We ran r²SCANh on rock-salt sodium fluoride and found that its static εr is 4.6. Experimentally, NaF (Fm-3m) has a static permittivity of 5.1 (NaCl structure, 300 K, 500 Hz to 20 MHz).

We ran r²SCAN+rVV10 on AlOCl (space group Pmmn) and found that its theoretical E_gap is 6.64 eV.

We ran rev-vdW-DF2 on the cesium copper niobium selenide Cs2CuNbSe4 (space group Fddd) and found that its unit cell dimension a is 5.790 Å, its unit cell dimension b is 14.446 Å and its lattice constant c is 25.225 Å. When it is measured, a = 5.804, b = 14.486, c = 25.418 Å (293 K, diffraction, on the paper's own axes).

When beta-disodium disulfide (space group P63/mmc) is calculated with r²SCAN0, the theoretical direct band gap is 3.32 eV.

We ran PBE on perovskite KNiF3 (space group Pm-3m) and found that its volume per atom is 13.4 Å³ per atom.

When α-CsCl (space group Pm-3m) is calculated with r²SCAN+rVV10, the maximum phonon frequency at Γ with the non-analytical term correction is 166 cm⁻¹ and the LO(Γ) frequency is 166 cm⁻¹. In experiments on CsCl (Pm-3m), the zone-centre LO phonon is 161 cm⁻¹ (CsCl type).

When YAl2 (space group Fd-3m) is calculated with RPBE, the elastic stiffness constant C33 is 165 GPa, the elastic stiffness constant C44 is 54.0 GPa and the elastic stiffness constant C66 is 54.0 GPa.

We ran r²SCANh on spinel Sn3N4 (space group Fd-3m) and found that its volume per atom is 13.0 Å³ per atom.

When Na2SrGeS4 (space group R3c) is calculated with r2SCAN, the unit cell dimension a is 23.646 Å and the lattice constant c is 6.942 Å. In experiments on Na2SrGeS4 (R3c), a = 23.543, c = 6.946 Å (296 K, diffraction).

We ran PET-OMat (a learned potential that was trained on PBE), at its own relaxed structure and not DFT's on B27-titanium monoboride and found that its volume per atom is 10.7 Å³ per atom. Measurements on TiB (Pnma) find a volume of 10.67 Å³/atom (diffraction).

We ran revPBE+D3 on the rhenium silicide Re4Si7 (space group Cm) and found that its formation enthalpy is -0.60 eV per atom.

When YNiAl2 intermetallic (space group Cmcm) is calculated with revPBE+D3, the formation enthalpy is -0.64 eV per atom.